First-principles data

Crystal; Theory; Volume [Å³/atom]; expt.
tetragonal scheelite BiO4V; DFT (PBEsol); 12.6; BiO4V (Pbcn): volume = 13.46 Å³/atom (diffraction)